Calculated properties

- amorphous indium gallium oxide with an atomic In:Ga ratio of 1:1, O atom (of a hydroxyl; neighbours Ga at 1.94 Å (which has 4 O), In at 2.15 Å (5 O); H at 0.970 Å; 0.97 Å from the defect) at interstitial H (charge -1; as a hydroxyl; nearest metals Ga at 2.4 Å, In at 2.6 Å, Ga at 2.9 Å, Ga at 3.0 Å and Ga at 3.1 Å): r2SCAN ΔSCF (remark: a learned potential made the glass; metals trap two of the electrons, and in HSE06 such forms are almost never as stable as charge +1; includes a lasting rearrangement of the glass; without the cell's charged background, about 0.2 eV higher per unit of positive charge) core-level O 1s binding-energy shift (relative to its element's mean in the defect-free film) 1.50 eV
- bare monoclinic HfO₂(001) substrate, ordered monolayer of the thiol C18H38S (R-SH → RS* + H*, R = octadecyl, H* on a surface anion): rev-vdW-DF2 (remark: not checked against measurements; a small difference, which magnifies errors; at one density or more, includes a rearrangement of the surface) reaction energy per added molecule (on going from 2.53 to 3.79 per nm², negative if favourable) -3.1 eV
- chlorine-modified amorphous Al₂O₃ (bare starting surface, 0.9 substitutions/nm², each replacing one O with 2 Cl), A = 1.11 nm² per surface cell: r2SCAN+rVV10 (remark: a rebuilt layer, which a real surface needn't reach; one patch of a glass that a learned potential made) mean Bader charge (added Cl bonded to 2 Al) -0.83 e, mean Cl-Al bond length (added Cl bonded to 2 Al) 2.300 Å
- missing oxygen atom in amorphous In-Ga-Zn oxide with In, Ga and Zn in the atomic ratio 2:1:3, number of atoms: 162, sample index: 2, Fermi level: CBM, reference: ½O₂: HSE06 hybrid DFT (remark: a learned potential made the glass; not checked against measurements) formation energy at the most stable site (charge +2) 1.77 eV, formation energy at the most stable site (charge 0) 2.54 eV
- hexafluoroacetylacetone (enol) adsorbed on bare Ir(111), adsorbed without dissociation, 0.98/nm²: vdW-DF2 (remark: the same calculation in r2SCAN+rVV10 missed its lab check) adsorption energy (negative if bound) -0.45 eV
- SiCl adsorbed on Si-terminated CoSi2(111): RPBE//rev-vdW-DF2 (remark: the same calculation in rev-vdW-DF2 missed its lab check) formation energy (against SiH4(g), HCl(g) and H2(g)) -1.19 eV
- cubic Sc₂O₃ (space group #206), As_O defect, μ_i = μ_i(pure element) for every species: r2SCAN with HSE06 band edges (remark: not checked against measurements) formation energy with Fermi level in mid gap 8.27 eV, most stable charge with Fermi level in mid gap 1 e
- zinc-blende GaP, B_P defect, q = -2, n_def = 1 × 10²⁰ cm⁻³, no scattering by free carriers: r2SCAN + T-matrix and Boltzmann transport (remark: this method missed its lab check on dopants that give free carriers) lattice thermal conductivity at 300 K (with only the defect's mass change) 96.9 W/(m K)
- SiHBr₃(ads) → SiBr₃(ads) + H(ads) on hexagonal MoSi₂(101̄1) (Si termination): RPBE//rev-vdW-DF2 (remark: not checked against measurements; the surface itself rearranges) reaction energy (each species adsorbed separately) -0.28 eV
- isolated neutral He–Br atom pair, lowest state found, positive when the dipole vector (− to +) points toward Br: scalar-relativistic r2SCAN dipole moment (0.7 Å apart) 3.03 D, dipole moment (0.8 Å apart) 2.50 D, dipole moment (0.9 Å apart) 1.05 D, dipole moment (1 Å apart) -2.35 D, dipole moment (1.1 Å apart) -2.76 D, dipole moment (1.2 Å apart) -2.17 D
- anatase-phase TiO₂ with 1 Mg substituted for Ti and 2 H inserted interstitially in a cell of 8 formula units, lowest-energy configuration found, zero stress, space group P1: r2SCAN+rVV10 (remark: not checked against measurements) mean bond length of Ti 1.943 Å, effective coordination number of Ti 5.8, mean bond length of Mg 2.036 Å, effective coordination number of Mg 6, mean bond length of H 0.987 Å, effective coordination number of H 1
- HfZrO4 (space group Pc), vacancy of O next to a vacancy of O, polar orthorhombic phase, Hf and Zr in alternate (001) planes, charge -1, spin 1/2, on the O site with 2 Hf and 2 Zr at a mean 2.19 Å and the O site with 2 Hf and 2 Zr at a mean 2.19 Å, about C1 symmetry, nucleus: O with 2 Zr at 2.02 to 2.19 Å and 1 Hf at 2.09 Å, 3.6 Å from the atom with the most spin: PBEsol on HSE06 geometries (remark: this charge is never the stable one) isotropic ¹⁷O hyperfine coupling a -7.71 MHz, axial ¹⁷O hyperfine coupling b (A∥ = a + 2b) -1.69 MHz, quadrupole coupling eQVzz/h of ¹⁷O 1.35 MHz, net spin on the atom (in its Voronoi cell) 0.027 electrons
- N adatom on Ru(0001) precovered with 3.9 CN per nm², lateral cell area: 1.02 nm²: rev-vdW-DF2 shortest bond from adsorbate N to surface Ru 1.88 Å
- (OH + H)/Ge(100)-(2×1) with one pair on every dimer and all pairs oriented alike along the row, band of the O-H stretch of OH bonded to Ge (3 modes per cell) at the reacting site before the step O-H* + MoO2Cl2 → O-MoO2Cl* + HCl, A_cell = 1.3 nm²: rev-vdW-DF2 (remark: not checked against measurements) infrared intensity (per cell, field normal to the surface) 47 km/mol
- gas-phase dissociative ionization e⁻ + GeCl2(OMe) → GeCl2⁺ + OCH3 + 2 e⁻: PBE0-D3(BJ)//ωB97X-D3(BJ) (remark: not checked against measurements) thermochemical threshold energy at 0 K 11.64 eV
- a-Ta₂O₅ (4.7 OH/nm²), reaction Ru(C6H6)(chd) → Ru(C6H6)* + chd (Ru(C6H6)(chd) = (benzene)(1,3-cyclohexadiene)ruthenium), slab cell with a surface area of 1.27 nm²: HSE06-D3(BJ)//r2SCAN+rVV10 (remark: not checked against measurements; one patch of a glass that a learned potential made; the slab has a lower form) reaction energy (from the separated reactants to the adsorbed products) 0.44 eV, reaction energy (from the separated reactants to the separated products) 1.19 eV, desorption energy of the gaseous product 0.76 eV
- polar orthorhombic (Pca21) HfO₂ with Ta on 3.12% of the cation sites and N on 1.56% of the anion sites, σ = 0, one Hf₃₁TaO₆₃N SQS supercell, coherent polarization reversal with polar/spacer layer exchange: r2SCAN meta-GGA (remark: the same calculation in r2SCAN+rVV10 missed its lab check; another path to the same state is lower; real films switch at far lower fields) intrinsic coercive field from the path's steepest slope (forward) 19.5 MV/cm, intrinsic coercive field from the path's steepest slope (backward) 17.5 MV/cm
- interstitial O in non-crystalline In₂O₃, at the position where it settles into a peroxide moiety at charge 0, one O threefold coordinated by In at 2.22, 2.28 and 2.34 Å, the other twofold at 2.15 and 2.51 Å: DD-PBE0 (remark: a learned potential made the glass; not checked against measurements, and a related check on crystals missed; one site in one model) transition level below conduction band (0/-2) 0.68 eV, transition level above valence band (0/-2) 1.93 eV
- O at an interstitial site in amorphous In-Ga-Zn oxide (In:Ga:Zn = 10:1:1 at. ratio), site geometry at q = 0: peroxide, O(1)–In 2.12 Å, O(1)–Ga 2.15 Å, O(2)–In 2.17, 2.18 Å: r2SCAN meta-GGA (remark: a learned potential made the glass; not checked against measurements, and a related check on crystals missed; a single hole may be bound too weakly; one site in one model; a lower form of another sort isn't counted) effective correlation energy U -0.40 eV
- 4H-SiC, As_Si defect, polytype 4H, cubic (k) Si lattice site, charge state q = +1: r2SCAN meta-GGA distance from As to C (the 4 nearest C) 1.92 Å, stretching force constant between As and C (the 4 nearest C) 10.9 eV/Å²
- a-SiO₂ (4.1 OH/nm²), reaction O-H* + HfCp2Cl2 → O-Hf(C5H5)Cl2* + CpH (HfCp2Cl2 = dichlorobis(cyclopentadienyl)hafnium) at a full inhibitor layer of acetic acid (bound by AcOH + OH* → C2H3O2* + H2O; 3.4 per nm²), surface cell area 1.45 nm², p = 10 Pa: transition-state theory on rev-vdW-DF2//r2SCAN+rVV10 (remark: not checked against measurements; a spectator ligand has slipped on or left its metal; one patch of a glass that a learned potential made; the slab has a lower form; with estimated vibrations) log10 of the net rate per site in s⁻¹, ignoring competing reactions (150 °C) -33.4, log10 of the net rate per site in s⁻¹, ignoring competing reactions (250 °C) -27.7, log10 of the net rate per site in s⁻¹, ignoring competing reactions (350 °C) -23.7
- Al(CH₃)Cl₂* → Al(CH₃)Cl* + Cl* on the Al-terminated RuAl(100) surface: RPBE//rev-vdW-DF2 activation barrier from the adsorbed reactant 0.45 eV, energy of the transition state relative to the gas-phase reactant -0.90 eV
- ZrSiO4 (space group I41/amd), vacancy of O next to a vacancy of Si, charge -2: r2SCAN meta-GGA Bader charge of O (mean over 2 atoms 4.6 Å from the defect's centre) -1.51 e
- Ti in place of Ga at the 180° domain wall on (10-10) in wurtzite GaN, the zigzag inversion boundary IDB*, charge +1, one defect per 99 Å² of wall: r2SCAN+rVV10 shortest bond of Ti (at its best place at the wall) 1.90 Å, Bader charge of Ti (at its best place at the wall) 2.06 e, shortest bond of Ti (in its preferred domain) 1.92 Å, Bader charge of Ti (in its preferred domain) 2.05 e
- anatase (TiO₂): r2SCAN+rVV10 (remark: this method missed its lab check) calculated band gap 2.55 eV; vs experiment: band gap 3.4 eV
- amorphous In-Zn oxide (In:Zn = 1:3), O atom (neighbours Zn at 2.05 Å (which has 4 O), Zn at 2.05 Å (4 O), Zn at 2.13 Å (3 O), In at 2.16 Å (5 O); 1.91 Å from the defect) at an O vacancy (charge 0; the missing O was bonded to 1 In and 3 Zn; nearest metals Zn at 1.4 Å, Zn at 1.8 Å, In at 2.0 Å, Zn at 2.5 Å and Zn at 3.1 Å), 1 eV broadening, energy scale calibrated to ZnO's measured peak: LAK with a full core hole on r2SCAN geometries (remark: such values missed their lab check; a learned potential made the glass; the structure isn't a minimum in HSE06) onset of the O K-edge absorption (where the cross-section reaches 0.25 Mb) 530.97 eV, centroid of the O K-edge absorption (over 528 to 548 eV) 538.19 eV, peak energy of the O K-edge absorption (1st of 2 peaks) 535.0 eV, peak energy of the O K-edge absorption (2nd of 2 peaks) 546.2 eV
- gaseous ZrCl4(PH3)⁻, doublet, anion of: tetrachloro(phosphine)zirconium: ωB97X-D3(BJ) highest Hirshfeld spin population on one Cl atom 0.04, Hirshfeld spin population on the phosphine ligand 0.08
- the gas-phase dissociative electron attachment e⁻ + CoEt(CO)3 → CoEt(CO)2⁻ (rearranged) + CO: B2GP-PLYP-D3(BJ)//ωB97X-D3(BJ) (remark: not checked against measurements; the double hybrid and the other functionals disagree) thermochemical threshold energy at 0 K 2.12 eV
- polar o-HfO₂ co-doped on the cation sublattice with Gd (12.5%) and Ta (12.5%), σ = 0, one Hf₂₄Gd₄Ta₄O₆₄ SQS supercell, coherent polarization reversal with polar/spacer layer exchange: r2SCAN+rVV10 (remark: another path to the same state is lower; 4f levels left out) volume per cation site (at the transition state) 35.75 Å³, calculated band gap (at the transition state) 4.60 eV
- bare NiAl(110), O atom (bonded to N, and to Al of the surface) of intact adsorbed NO, coverage 1.08 per nm²: PBEsol ΔSCF on r2SCAN+rVV10 geometries (remark: its lab check passed, but had no case like this) core-level O 1s binding energy (from the Fermi level, calibrated to one measured line) 530.82 eV
- defect complex of N_O and H near the interface of amorphous HfO₂ on amorphous InGaZn₄O₇, 2.7 Å from interface 1 on the amorphous InGaZn₄O₇ side: r2SCAN meta-GGA (remark: one site in one model; includes a wider rearrangement of the stack; the passivant doesn't stay bonded at the defect; not checked against measurements) passivation reaction energy (negative if exothermic) exchanging atoms with H2 molecules (Fermi level at mid-gap of amorphous InGaZn4O7) -1.53 eV
- CCHCHCHCH ring adsorbed on W(110): rev-vdW-DF2 net Bader charge on the adsorbate -1.01 e, work function change on adsorption (one adsorbate per 1.14 nm²) -0.64 eV, highest harmonic wavenumber of the adsorbate 3126 cm-1